Li8Ag (I4/mmm) | r²SCAN (remark: doubtful) | V/N 18.2 Å3/atom
L21 SnCuNi2, -1% (111) biaxial strain | HSEsol | V/N 12.4 Å3/atom; vs observed: unstrained SnCuNi2 (Fm-3m): volume = 13.05 Å³/atom (diffraction)